DFT results

formula & symmetry & case & functional & remark & cell volume per atom [A^3/atom] & expt. \\
\hline
Ta$_{5}$Ni & C2/m, No. 12 & - & BEEF-vdW & - & 17.2 & - \\
B$_{7}$P$_{2}$N$_{3}$Sb$_{2}$ & R3m, No. 160 & - & DFT (PBEsol) & - & 10.6 & - \\
ordered chalcopyrite zinc tin phosphide & - & - & rMS-RPBEl & - & 23.0 & - \\
copper indium oxide & Pna2$_{1}$, No. 33 & - & DFT (PBEsol) & - & 14.0 & CuInO2 (R-3m): volume 13.60 Å³/atom (diffraction) \\
BaCd$_{2}$ & Fd$\bar{3}$m, No. 227 & - & r2SCAN meta-GGA & - & 30.5 & - \\
K$_{2}$Li$_{2}$SeTe & P4mm, No. 99 & - & r2SCAN meta-GGA & - & 27.2 & - \\
cubic antiperovskite Ba$_{3}$SnO & - & - & r²SCAN+SOC & - & 32.7 & volume 32.34 Å³/atom (diffraction) \\
Sc4S & R-3m & at 0.5 GPa & DFT-LDA & - & 20.9 & - \\
Ga2AlB2Sb5 & R3m & - & MACE-MPA-0 (machine-learned potential) & - & 24.9 & - \\
MgGa$_{2}$S$_{2}$Te$_{2}$ & C2, No. 5 & - & HSE06 hybrid DFT & - & 27.4 & - \\
LaTiO & P4/nmm & - & DFT (PBEsol) & - & 17.3 & - \\
monoclinic GaTe & C2/m & +4.5% uniaxial strain along [010] & PET-OMat-S+D3(BJ) (machine-learned potential) & - & 30.2 & unstrained GaTe (C2/m): volume 29.94 Å³/atom (diffraction) \\
W2SiGe & Cmmm & - & r²SCAN-L & - & 15.1 & - \\
BaCdPt2Ga & I-4m2 & - & r2SCAN meta-GGA & - & 22.6 & - \\
ReFe$_{2}$In & Fm$\bar{3}$m, No. 225 & - & r2SCAN meta-GGA & doubtful & 14.5 & - \\
Cu2Sb-type MnAlGe & P4/nmm & at 15 GPa & HSE06 hybrid DFT & doubtful & 14.1 & MnAlGe (P4/nmm) at ambient pressure: volume 15.15 Å³/atom (diffraction) \\
ScGaAl$_{2}$N$_{4}$ & P3m1, No. 156 & -1% uniaxial strain along [0001] & DFT (PBEsol) & - & 11.5 & - \\
Ca$_{2}$GeI$_{6}$ & R$\bar{3}$m, No. 166 & - & PET-OMAD-S+D3(BJ) (machine-learned potential) & - & 34.5 & - \\
TiMnSb & P4/nmm & - & HSE06 hybrid DFT & - & 16.9 & - \\
K$_{4}$AuCl$_{3}$ & Pm$\bar{3}$m, No. 221 & - & DFT (PBEsol) & - & 32.0 & - \\
Mg2Mo3O8 & P63mc & - & r2SCAN meta-GGA & doubtful: the cells may differ in a second way, such as a distortion that only some of them made, so their differences needn't come from the stated change & 11.4 & volume 10.93 Å³/atom (293 K, diffraction) \\
SnIn & C2/m & - & r2SCAN meta-GGA & - & 26.7 & - \\
In$_{2}$LuAlSe$_{2}$S$_{4}$ & P1, No. 1 & - & MACE-MPA-0+D3(BJ) (machine-learned potential) & - & 21.9 & - \\
LaYGaSn & Amm2, No. 38 & - & r2SCAN meta-GGA & - & 28.1 & - \\
Hf2NiAg & Fm-3m & - & OFR2 & - & 17.3 & - \\
silicon & Ia$\bar{3}$, No. 206 & - & WC & - & 18.4 & volume 18.26 Å³/atom (diffraction) \\
CaZn$_{3}$Ge & P4mm, No. 99 & - & DFT (PBEsol) & - & 18.2 & - \\
Pd2In3 & P-3m1 & +1% uniaxial strain along [11-20] & DFT (PBEsol) & - & 19.7 & - \\
Pr$_{2}$Zn$_{2}$Al$_{4}$SiGe & Amm2, No. 38 & - & DFT (PBEsol) & - & 18.5 & - \\
MgAg$_{2}$SiTe$_{4}$ & I$\bar{4}$, No. 82 & - & HISS & - & 31.1 & - \\
Ti$_{5}$Re$_{3}$ & P4/mmm, No. 123 & - & r²SCAN-L & - & 15.8 & - \\
BaSrGe$_{2}$O$_{6}$ & Fm$\bar{3}$m, No. 225 & - & MACE-MPA-0 (machine-learned potential) & - & 12.0 & - \\